First-principles data

B1 KI, at 1 GPa / PET-OMAD-S (machine-learned potential) / volume: 39.9 Å³ per atom [lab value: KI (Fm-3m) at ambient pressure: volume = 44.09 Å³/atom (diffraction)]
rock salt CsCl / PET-OMAD-S (machine-learned potential) / volume: 40.9 Å³ per atom [lab value: volume = 43.24 Å³/atom (diffraction)]